At the DFT-r2SCAN level, trigonal CdHgMn₂S₄ (P3m1) (remark: not the ground state) shows a cell volume per atom of 24.0 A^3/atom.
At the PET-MAD-S 1.6 (machine-learned potential) level, monoclinic Ga₇P₆As (Cm) shows a cell volume per atom of 20.6 A^3/atom.
According to SCAN, hexagonal Li₆CS (P6̄m2) has a cell volume per atom of 12.1 A^3/atom.
At the DFT-PBEsol level, monoclinic Ni₈GeSi₇ (Pm) (biaxial ε∥ = -2%, (100) plane) shows a cell volume per atom of 11.7 A^3/atom.
According to r²SCAN+rVV10, rhombohedral Ni₃Se₂ (R32) has a cell volume per atom of 14.7 A^3/atom. In the lab, it shows a volume of 15.22 Å³/atom (diffraction).
According to PBEsol+D3, CaIrO3-type NaMgF₃ (initial space group Cmcm) has a cell volume per atom of 11.0 A^3/atom. In experiments on NaMgF3 (Pnma), the volume is 11.27 Å³/atom (275 K, diffraction).
At the RPBE+D3 level, rhombohedral B₆P (R3̄m) shows a cell volume per atom of 8.8 A^3/atom.
According to GFN1-xTB (tight binding), cubic AlGaAs₂ (F4̄3m) has a cell volume per atom of 22.8 A^3/atom.
At the DFT-r2SCAN level, monoclinic IrCu₂Al₆ (P2/m) (P = 12 GPa) shows a cell volume per atom of 15.0 A^3/atom.
At the DFT-PBEsol level, orthorhombic Ti₃MoSi₄ (Pmmm) shows a cell volume per atom of 14.1 A^3/atom.
At the DFT-PBE level, monoclinic Ag₂PbO₂ (C2/c) (biaxial ε∥ = -4.5%, (001) plane) shows a cell volume per atom of 17.8 A^3/atom. Experimentally, unstrained Ag2PbO2 (C2/c) has a volume of 17.34 Å³/atom (diffraction).
At the PBE+U level, orthorhombic RbGd₂Si₄ (Ima2) shows a cell volume per atom of 25.5 A^3/atom.
At the DFT-PBE level, TiTa (Cmmm) shows a cell volume per atom of 17.7 A^3/atom.
At the DFT (LDA) level, orthorhombic In₃Ga (Cmmm) (P = 1 GPa) shows a cell volume per atom of 22.7 A^3/atom.
At the DFT-PBE level, TaNb3N4 (Pmm2) shows a cell volume per atom of 10.9 A^3/atom.
According to DFT-PBEsol, GaAl4As5 (Cm) (-2% uniaxial strain along [001]) has a cell volume per atom of 22.7 A^3/atom.
According to PET-OMAD-S (machine-learned potential), SnSiO4 (Cmmm) (+1.6% biaxial strain in the (001) plane) has a cell volume per atom of 10.2 A^3/atom.
According to rev-vdW-DF2, monoclinic PdN₆H₁₂O₄ (C2/m) (remark: doubtful: the cells may be in different spin or electronic states, so their differences needn't come from the stated change) has a cell volume per atom of 8.7 A^3/atom.
At the DFT-PBE level, trigonal ScAlP₂ (P3m1) shows a cell volume per atom of 23.5 A^3/atom.
At the EAM (force field) level, rhombohedral Ag₃Cu₃Al₂ (R3̄m) (biaxial ε∥ = -2.4%, (0001) plane) shows a cell volume per atom of 14.9 A^3/atom.
According to DFT-PBEsol, Ag2CuSn (Pmn21) (-1.2% biaxial strain in the (001) plane) has a cell volume per atom of 16.6 A^3/atom.
At the Stillinger-Weber (force field) level, 4H-ZnS (P6₃mc) (starting from the P63mc structure) shows a cell volume per atom of 19.7 A^3/atom. As measured, it has a volume of 19.81 Å³/atom (4-layer polytype, diffraction).
At the DFT-PBE level, orthorhombic LaCoO₃ (Imma) (non-spin-polarized) shows a cell volume per atom of 11.3 A^3/atom. Experimentally, LaCoO3 (Pm-3m) has a volume of 11.15 Å³/atom (diffraction).
At the DFT (LDA) level, MnP-type NiSi (Pnma) (biaxial ε∥ = -1.6%, (010) plane) shows a cell volume per atom of 11.3 A^3/atom. Measurements on unstrained NiSi (Pnma) find a volume of 12.15 Å³/atom (diffraction).
According to DFT-PBEsol, B2 MgLu has a cell volume per atom of 24.7 A^3/atom. In experiments on MgLu (Pm-3m), the volume is 25.89 Å³/atom (diffraction).
According to DFT-PBEsol, cubic GeSi₇ (P4̄3m) (biaxial ε∥ = -1.5%, (001) plane) has a cell volume per atom of 20.0 A^3/atom.
According to DFT-r2SCAN, trigonal TiSiC₂ (P3m1) (biaxial ε∥ = +3%, (0001) plane) has a cell volume per atom of 12.2 A^3/atom.
According to GFN1-xTB (tight binding), rock-salt InAs (Fm-3m) has a cell volume per atom of 19.5 A^3/atom. Experimentally, InAs (F-43m) has a volume of 27.79 Å³/atom (diffraction).
According to DFT-PBEsol, orthorhombic MnCoPt₂ (Pmmm) (uniaxial strain ∥ [100]: -1.2%) has a cell volume per atom of 13.2 A^3/atom.
At the MACE-MPA-0 (machine-learned potential) level, orthorhombic TiW₂NbO₈ (Pmmm) (uniaxial strain ∥ [010]: +1%) (remark: doubtful: it relaxed to a cell whose proportions differ from the given one's by over 8%) shows a cell volume per atom of 12.2 A^3/atom.
According to DFT-PBEsol, Al4PSb3 (Pmm2) (-1% biaxial strain in the (001) plane) has a cell volume per atom of 26.6 A^3/atom.
According to PET-OMat-S (machine-learned potential), tetragonal MoTiCN (P4/mmm) has a cell volume per atom of 10.1 A^3/atom.